First-principles data

Calculations on C6H9FO4 in P212121 (at 2 GPa) with r²SCAN+D3(BJ) yield a V/N of 7.8 A^3/atom. Experiment gives C6H9FO4 (P212121) at ambient pressure a volume of 8.98 Å³/atom (150 K, diffraction).
With vdW-DF-cx, we obtain for Mn3Ge in I4/mmm, No. 139 a net magnetic moment μ of 0.22 μB/atom. Experimentally, Mn3Ge (I4/mmm) has a saturation moment per atom of 0.23 μB (D0_22, 298 K, composition Mn3.4Ge).
Calculations on stannite Cu2ZnSnSe4 with DFT-r2SCAN yield a V/N of 23.1 A^3/atom. Experimentally, it has a volume of 22.93 Å³/atom (diffraction).
Calculations on Mn2O3 in R-3, No. 148 (-1% biaxial strain in the (0001) plane) with DFT-r2SCAN yield a lowest zone-centre optic mode frequency (negative when imaginary) of -69.69 cm^-1.
Calculations on Mg4Ir8Al3Si in Pm-3m, No. 221 with DFT-r2SCAN yield a crystallographic density D_x of 13.18 g/cc, an average distance from each atom to its closest neighbor of 2.597 Å, a length of lattice vector a of 6.035 Å and an average distance from the Ir site to its 14 nearest neighbors of 2.787 Å.
Calculations on LaAu2AlO4 in C2/m, No. 12 with SevenNet-l3i5 (machine-learned potential) yield a V/N of 15.2 A^3/atom.
Calculations on LiFeF6 in R-3, No. 148 with DFT-HSE06 yield a maximum site-projected spin moment of 2.782 μB.
Calculations on In4NP2As in Pm, No. 6 with PET-OMAD-S (machine-learned potential) yield a θ_D from the mean sound velocity of 267.6 K.